Calculated properties

PtSe₄W (P2/m); rev-vdW-DF2; mean atomic volume: 21.6 Å3/atom
GaAlNAs (P3m1), +2% biaxial strain in the (0001) plane; PBE+D3(BJ); N(E) within ~0.4 eV of EF: 0.097 states/eV per atom
ordered Sn₀.₁Si₀.₉ (Imm2); PET-OMat-S (machine-learned potential); Voigt–Reuss–Hill shear modulus: 52.94 GPa; Young's modulus (Voigt–Reuss–Hill average): 129.8 GPa; isotropic Poisson ratio (VRH): 0.226; empirically predicted hardness HV: 7.994 GPa; isotropic aggregate VP: 7.246 km/s; polycrystalline shear wave velocity: 4.311 km/s
VS2, sheet, -1.5% uniaxial strain along a shortest lattice vector; LDA; N(E) within ~0.2 eV of EF: 0.943 states/eV per atom; largest atomic spin magnetic moment: 0.000 μB
2H-WSe2 (P63/mmc), -0.8% uniaxial strain along [1-100]; PBE+D3(BJ); strain averaged over the two transverse directions: 0.134 %
CuS₃Ta (Amm2); PBEsol; volumetric mass density: 6.595 g/cc; ⟨dNN⟩: 2.325 Å; unit-cell parameter a: 3.796 Å; b-axis lattice constant: 7.595 Å; lattice constant c: 5.951 Å; average distance from the Cu site to its 11 nearest neighbors: 3.008 Å
TiNiAl (Amm2), +2% uniaxial strain along [010]; LDA; mean atomic volume: 13.4 Å3/atom
δ′-dititanium nitride; PBE+rVV10L; N(E) within ~0.2 eV of EF: 0.422 states/eV per atom
ordered Sn₀.₁₂₅Si₀.₃₇₅Ge₀.₅ (P4̄3m); GFN1-xTB (tight binding); Voigt–Reuss–Hill shear modulus: 31.86 GPa; Young's modulus (Voigt–Reuss–Hill average): 83.69 GPa; c11: 107.3 GPa; c12: 58.51 GPa; c44: 38.11 GPa; isotropic Poisson ratio (VRH): 0.313
As₆B₅Ga (Pmm2), -2% uniaxial strain along [001]; LDA; mean atomic volume: 14.4 Å3/atom
Pb3ZrNb2O9 (Cmmm), on the lattice of Pb3ZrTi2O9; r2SCAN; ⟨dNN⟩: 2.158 Å; average distance from the Nb site to its 6 nearest neighbors: 1.994 Å
HfO₄W (Pc), +2% uniaxial strain along [001]; PBEsol; longest W bond length in the first coordination shell: 2.175 Å
ordered Zn₀.₅Hg₀.₅Te (R3m); PET-OMAD-S (machine-learned potential); mean atomic volume: 31.2 Å3/atom
CsCl-type CoHf; PBE (remark: doubtful); N(E) within ~0.2 eV of EF: 0.755 states/eV per atom; spin polarization near the Fermi level: 13.00 %
C₂Ge₂NbSi₃ (Amm2), at 10 GPa; rev-vdW-DF2; calculated band-gap energy: 0.00 eV
ordered GeSe₀.₅Te₀.₅, ultrathin sheet, +1.5% biaxial strain in its plane; GLLB-SC; hole effective mass (harmonic mean over directions): 0.244 m₀
NaLiCl2 (P4/mmm), -4.5% biaxial strain in the (001) plane; PBE; ΔE vs. the undeformed cell: 18.57 meV per atom; average in-plane stress (σxx + σyy)/2 (tensile > 0): -3.542 GPa
O₄TaV (P4̄m2), at 3 GPa; PBEsol; unit-cell parameter a: 3.417 Å; lattice constant c: 4.966 Å; volumetric mass density: 8.472 g/cc; ⟨dNN⟩: 1.986 Å; average distance from the V site to its 4 nearest neighbors: 1.998 Å
CN₂Nb₂Ta (C2); PET-MAD-S 1.6 (machine-learned potential); E_f: -1.10 eV per atom
FeP₂S₆V (C2), +1% biaxial strain in the (001) plane; LDA (remark: doubtful: the gap is so narrow that the bands may be crossed or inverted); calculated band-gap energy: 0.05 eV
ilmenite-type ZnGeO3 (R-3); GW (G₀W₀@PBE); calculated minimum direct energy gap: 4.532 eV
FeNiO₄Zn (Imma); HSEsol; net spin moment: 0.00 μB per atom
cubic perovskite SrCoO3 (Pm-3m), -2% biaxial strain in the (001) plane; rSCAN; net spin moment: 0.53 μB per atom; vs observed: unstrained SrCoO3 (cubic perovskite, Pm-3m): saturation moment per atom = 0.5 μB
ordered Nb₀.₅Ta₀.₅C (R3̄m), on the lattice of HfTaC2; r2SCAN; N(E) within ~0.2 eV of EF: 0.365 states/eV per atom